Simulation summary

Crystal  Space group  System  Functional  Remark  Volume [Å³/atom]  experimental value
TaCaO₃  P4/mbm  -  N12  -  12  -
LiBiF6  P312  -  r2SCAN  -  13  LiBiF6 (R-3): volume 13.55 Å³/atom (diffraction)
WC-type ZrS  P-6m2  +1% biaxial strain in the (10-10) plane  rMS-RPBEl  -  18  unstrained ZrS (P4/nmm): volume 19.88 Å³/atom (diffraction)
ZnMgO₂  R-3m  -  r2SCAN  -  10  -
SnAl₂ZnAs₄  I-42m  -  r2SCAN  -  24  -
TaNaSe₂  P-6m2  -  PBEsol  -  20  -
BaSe₃  P-42₁m  at p = 1 GPa  PBEsol  -  26  BaSe3 (P-421m) at ambient pressure: volume 28.15 Å³/atom (diffraction)
CsCl-type RuV  -  -  BEEF-vdW  -  14  volume 13.50 Å³/atom (diffraction)
Al₄Mo₂Y  I4/mmm  -  mBEEF  -  17  -
Ni₃Pt₃Co₃W₂Mn  P-1  -  HSE06  doubtful  13  -
Ga₂Na₂S₃Se  P3m1  at p = 3 GPa  LDA  -  21  -
Li₈SF₆  R-3  -  PET-MAD-S 1.6 (machine-learned potential)  -  10  -